Compound, Symmetry, System, Theory, Theoretical band gap [eV], measured
monoclinic ordered Ga0.5Al0.5As(100) slab, C2, 8.1 Å thick film, DFT (PBE), 1.13, -
body-centered cubic gold(110) slab, -, 6.9 Å thick film, DFT (LDA), 0.00, "bulk Au (phase not stated): band gap = 0 eV (a metal, no gap)"
chalcopyrite MgSnAs2, I-42d, "(110) surface, 4.3 Å film", DFT (r2SCAN), 1.56, -
tetragonal TiTaC2(110) slab, P4/mmm, 8.8 Å thick film, AM05, 0.00, -
Ge5SiP6, Cm, -, PBE0@PBE, 1.24, -
monoclinic MoBaAsPO8, Cm, -, DFT (PBEsol), 0.00, -
Fe2Ni, Cmme, "(110) surface, 5.8 Å film", DFT (r2SCAN), 0.00, -
AgNO2, Imm2, "sheet, 2 layers", r2SCAN+D3(BJ), 1.16, -
tetragonal ordered Zr0.5Ti0.5N(110) slab, P4/mmm, 6.7 Å thick film, rVV10, 0.00, -
tetragonal Zn2BaAs2(101) slab, -, 11.7 Å thick film, AM05, 0.43, "bulk Zn2BaAs2 (tetragonal ThCr2Si2-type (beta), I4/mmm): band gap = 0.23 eV (ceramic, four-probe dc conductivity)"
cubic potassium fluoride(001) slab, Fm-3m, 5.4 Å thick film, PBE0@PBE, 7.66, "bulk KF (rocksalt, Fm-3m): band gap = 10.7 eV"
rhombohedral LuAP, R3c, -, DFT (r2SCAN), 6.16, -
rhombohedral SnZn2SiO6, R3, -, hybrid DFT (HSE06), 3.92, -
rock-salt scandium nitride(001) slab, -, 13.6 Å thick film, hybrid DFT (HSE06), 0.98, bulk ScN (Fm-3m): band gap = 0.9 eV
ZrS2, P21/c, "(001) surface, 15.6 Å film", DFT (PBE), 0.95, "bulk ZrS2 (1T octahedral layered, P-3m1): band gap = 1.68 eV"
lead(II) sulfide, -, "(110)-oriented film, roughly 8 Å in thickness, outermost Pb sites occupied by Ge", DFT (LDA), 0.76, -
cubic GeCo(110) slab, Pm-3m, 10.4 Å thick film, DFT (PBE), 0.00, "bulk GeCo (P213): band gap = 0 eV (metallic, no gap)"
hexagonal boron nitride, P-6m2, "isolated sheet, 1-layer slab", HSE06@PBE, 5.65, "BN (P-6m2): optical gap = 6.15 eV (nanostructure, 1 layer, 4 K, deep-UV reflectance contrast)"
tetragonal Zr2Cu(001) slab, -, 22.1 Å thick film, DFT (LDA), 0.00, "bulk Zr2Cu (I4/mmm): band gap = 0 eV (a metal, no gap)"
rhombohedral ordered Sr0.5Ca0.5F2, R-3m, -, hybrid DFT (HSE06), 9.13, -
zinc-blende SiGe, F-43m, "(110) surface, 9.9 Å film, hydrogen-capped", optB86b-vdW, 1.13, "Si0.5Ge0.5 (alloy, amorphous): optical gap = 1.43 eV (film, hydrogenated a-Si,Ge:H, about 50 at.% Ge, magnetron sputtered, Tauc plot)"
monoclinic AgLiF4, P2_1/c, -, DFT (PBEsol), 1.62, -
monoclinic AlGa2PAs2(010) slab, Cm, 4.0 Å thick film, HSE06@PBE, 2.54, -
Mg2CdZn3O6, Pm, -, DFT (PBE), 1.22, -